Calculated properties

PBEsol run on Al4PAs2Sb [Pmm2] finished: lowest optical phonon frequency at Γ (imaginary shown as negative) = 65.21 1/cm
PBEsol run on NaInSe2 [I-42d] finished: largest normal-mode wavenumber at the simulation cell's Brillouin-zone center = 216.3 1/cm
HISS run on ScAg5Si [P4/mmm] finished: density of states within about 0.2 eV of the Fermi energy = 0.351 states/eV per atom
PBEsol run on TiPdSi2 [Pmn21] finished: volume per atom = 14 Å³/atom
PBEsol run on ZnBaTe2O7 [Ama2, No. 40] finished: volume per atom = 14 Å³/atom [experiment: volume = 14.12 Å³/atom (296 K, diffraction)]
vdW-DF2 run on CoHfGe2 [P4/nmm, No. 129] (remark: doubtful: it includes the strain energy of another functional's geometry) finished: enthalpy of formation = -0.1 eV atom⁻¹
HSE06 run on AlCa3O4F [I4/mcm, No. 140], on the lattice of Sr3AlO4F finished: calculated lowest direct band-gap energy E_dir = 5.380 eV
HISS run on NbMo2TiC2 [Pm, No. 6] finished: calculated energy band gap = 0.0 eV
PBEsol run on BaGeS2 [Pm] finished: Debye characteristic temperature from elastic data = 263.4 K
r²SCAN run on Ru4Nb3TaLa2 [C222, No. 21] finished: calculated density = 9.083 g/cm3, mean nearest-neighbor separation = 2.740 Å, length of lattice vector a = 6.239 Å, unit-cell parameter b = 10.73 Å, lattice parameter c = 6.238 Å, average of the 5 shortest interatomic distances from the Ru site = 2.601 Å
HSE06 run on W3TiC2Si2 [P3m1] finished: calculated energy band gap = 0.0 eV
OFR2 run on Pb2MgSnTe4 [R-3m] (remark: doubtful: it includes the strain energy of another functional's geometry) finished: enthalpy of formation = -0.5 eV atom⁻¹